First-principles data

Compound  Space group  Case  Theory  Result  measured
Li6TeS2  I4/mmm, tetragonal  -  HSE06  calculated band gap Eg 3.10 eV  -
KTiW6Si14N28  P-6  -  r2SCAN+rVV10  magnetic moment per atom 0.00 μB per atom  -
ordered K0.875Na0.125  Fm-3m, cubic  (331) facet  r²SCAN  surface energy γ 0.14 J/m²  -
zinc orthoarsenite (Zn3As2O6)  Pbam, orthorhombic  -  r²SCAN  volume per atom 15.7 Å³/atom  volume = 15.58 Å³/atom (diffraction)
HfZr2Ni2  C2/m  -  r²SCAN  density 8.89 g cm⁻³; energy relative to the most stable decomposition products 32 meV per atom; density of states at the Fermi energy 0.80 per eV per atom  -
Ta6NbVP8  Cmm2, orthorhombic  (001) facet  r²SCAN  surface energy γ 2.26 J/m²  -
ordered KGa0.5Al0.5Te0.5Se1.5  Cmmm, orthorhombic  -  the study of doping limits (r2SCAN, against HSE06's band edges)  p-type pinning energy relative to the VBM -0.35 eV; upper limit of the Fermi level under n-type doping, measured down from the CBM 1.24 eV  -
W7S22  P1, triclinic  -  r2SCAN+rVV10  rigidity modulus 18 GPa; Young's modulus E 47 GPa  -